First-principles data

formula, symmetry, system, experimental value, theory, volume [Å³ per atom]
Na14Li, I4/m, -, -, DFT (r2SCAN), 36.6
Sn3O4F4, No. 15, -, -, r2SCAN+rVV10, 12.6
tetragonal beta-bismuth trioxide, -, -, volume = 16.88 Å³/atom (diffraction), HSEsol, 16.6
CuTcO4, No. 63, -, -, r2SCAN+U+rVV10, 12.9
PbV2O7, No. 5, -, -, r2SCAN+U, 15.3
Ti3Si, Pm-3m, -, -, DFT (r2SCAN), 15.5
CaSnAs, No. 129, -, -, DFT (PBEsol), 26.3
perovskite strontium stannate, No. 62, -, volume = 13.13 Å³/atom (diffraction), DFT (r2SCAN), 13.3
FeVSi22O48, P1, -, -, DFT (r2SCAN), 12.9
Mg3Ti2H, No. 194, without spin polarization, -, DFT (r2SCAN), 16.9
thallium tellurite (Tl2TeO3), No. 2, -, Tl2TeO3 (Pban): volume = 20.07 Å³/atom (diffraction), DFT (r2SCAN), 21.7
Sc2Ni2Sn, No. 127, -, volume = 17.00 Å³/atom (diffraction), DFT (r2SCAN), 16.8
CsLiZn3Al2Te7, No. 17, -, -, HSE06+D3, 29.5
GdCuO2, No. 166, -, -, hybrid DFT (HSE06), 16.1
Bi4Ge6O17Se, P1, -, -, r2SCANh, 15.8
Hf3GaGe4Te, No. 119, -, -, r2SCAN+rVV10, 19.0
BaCuSeF, No. 129, -, -, DFT (r2SCAN), 20.4
stannic oxide (SnO2), No. 227, -, SnO2 (P42/mnm): volume = 11.92 Å³/atom (diffraction), DFT (r2SCAN), 14.8
Sr2TiGeO6, No. 225, -, -, DFT (r2SCAN), 11.4
KBa2Nb2MoO9, No. 164, -, -, r2SCANh, 13.4
SrSn4As5, No. 87, -, -, DFT (r2SCAN), 25.0
MgHfO3, P63/mmc, -, -, DFT (r2SCAN), 11.3
Ba2ZrTiO6, No. 225, -, -, hybrid DFT (HSE06), 13.6
La5Si4, No. 92, -, volume = 27.78 Å³/atom (diffraction), DFT (r2SCAN), 28.4